Task: estimate the DFT (LDA) result for Ni<sub>4</sub>Zn<sub>3</sub>Si<sub>3</sub> (Pm, #6).
Answer: volume 12.2 Å³ per atom

Task: estimate the revPBE result for La2YLuO6 (Pm).
Answer: hole mass (harmonic mean over directions) 1.880 m_e

Task: estimate the DFT-PBE result for stannite copper manganese tin sulfide (I-42m, #121).
Answer: volume 20.8 Å³ per atom

Q: What does DFT-PBE give for Cs4HFBr2 (Cmmm, orthorhombic) (under biaxial strain of -2.4% in the (010) plane)?
A: The volume is 37.1 Å³ per atom.

Task: estimate the PBE+U result for Li2MnVF7 (Imma).
Answer: lattice constant a 7.653 Å, lattice constant b 10.62 Å and lattice constant c 7.088 Å

Task: estimate the DFT (LDA) result for HfTi<sub>3</sub>AlN<sub>3</sub> (P-3m1, #164) (-1% uniaxial strain along [0001]).
Answer: lattice constant a 3.002 Å, lattice constant c 23.26 Å, density 7.156 g/cm³, mean distance to the nearest neighbour 2.176 Å, shortest distance from N to its first shell of neighbours 2.049 Å and longest distance from N to its first shell of neighbours 2.167 Å

Task: estimate the DFT (LDA) result for hexagonal iron monotelluride (+1% uniaxial strain along [0001]).
Answer: net moment 0.99 μB per atom

Q: What does DFT-PBE give for CsLaZr<sub>2</sub>O<sub>6</sub> (Amm2, #38) (-3% uniaxial strain along [010], other dimensions held)?
A: The calculated band gap is 3.11 eV.

Q: What does DFT-PBEsol give for Si4CGe3 (Amm2) (-1% uniaxial strain along [010])?
A: The longest distance from C to its first shell of neighbours is 2.122 Å and the mean transverse strain is 0.259 %.

Task: estimate the HSE06@PBE result for Mo2SSe2Te (Pm) (-1% uniaxial strain along [010]).
Answer: calculated smallest direct gap 1.381 eV

Q: What does DFT (LDA) give for AuCd3 (Pm-3m) (+1.6% biaxial strain in the (001) plane)?
A: The density of states within about 0.2 eV of the Fermi level is 0.298 states/eV per atom.

Task: estimate the DFT (LDA) result for BaCaZr2O6 (Pm).
Answer: calculated band gap 3.02 eV

Q: What does DFT-PBEsol give for FeCo<sub>2</sub>Ni (P4/mmm, #123) (+2.4% biaxial strain in the (001) plane)?
A: The volume is 10.8 Å³ per atom.

Task: estimate the DFT-PBE result for ScFeTe<sub>3</sub> (Pm-3m, #221).
Answer: energy of formation 0.13 eV per atom

Q: What does PBE0 give for GeHf<sub>5</sub>N<sub>8</sub> (Pm, #6)?
A: The calculated band gap is 3.05 eV.

Task: estimate the DFT-PBE result for Sb<sub>2</sub>TaMoO<sub>8</sub> (I-4, #82) (remark: doubtful: the average over energy may be far from the value at the Fermi level itself, and can even change the other way).
Answer: spin polarisation near the Fermi level 55.77 %

Task: estimate the DFT-PBEsol result for NiZnIn2 (P-3m1).
Answer: density of states at the Fermi level 0.509 states/eV per atom, shear modulus (Hill average) 24.10 GPa, Young's modulus (Hill average) 65.48 GPa, elastic constant C11 107.5 GPa, elastic constant C12 52.28 GPa and elastic constant C13 58.50 GPa

Q: What does DFT-PBEsol give for Sr<sub>2</sub>InTaO<sub>6</sub> (I4/m, #87)?
A: The density is 7.047 g/cm³, the mean distance to the nearest neighbour is 2.119 Å, the lattice constant a is 5.693 Å, the lattice constant c is 8.245 Å and the mean distance from the In site to its 6 nearest neighbours is 2.144 Å.
In experiments on Sr2InTaO6 (I4/m), a = 5.778, c = 8.193 Å (diffraction).

Task: estimate the DFT-PBE result for Nb5Si3 (I4/mcm).
Answer: density 7.031 g/cm³, mean distance to the nearest neighbour 2.573 Å, lattice constant a 6.597 Å, lattice constant c 11.91 Å and mean distance from the Nb site to its first shell of neighbours 2.876 Å
In experiments on it, the density is 7.2 g/cm³ (β, tetragonal, from X-rays) and a = 6.57 Å (α, tetragonal).

Q: What does DFT-PBE give for LiNi<sub>2</sub>P (P-3c1, #165)?
A: The volume is 11.0 Å³ per atom.

Task: estimate the PET-OMat-S (machine-learned potential) result for Sr<sub>2</sub>MgReO<sub>6</sub> (Fm-3m, #225) (at 10 GPa).
Answer: volume 11.9 Å³ per atom
As measured, Sr2MgReO6 (I4/mmm) at ambient pressure has a volume of 12.30 Å³/atom (diffraction).

Q: What does PET-OMAD-S (machine-learned potential) give for cubic zirconium oxide (at 12 GPa)?
A: The volume is 10.3 Å³ per atom.
In experiments on ZrO2 (Fm-3m) at ambient pressure, the volume is 11.34 Å³/atom (diffraction).

Task: estimate the DFT-PBE result for RbAgBr<sub>2</sub> (P-3m1, #164).
Answer: mean electron mass 0.30 electron masses

Task: estimate the DFT-PBEsol result for HfZrGe<sub>2</sub>O<sub>8</sub> (I-4, #82) (+0.75% biaxial strain in the (001) plane).
Answer: strain normal to the (001) plane -0.613 %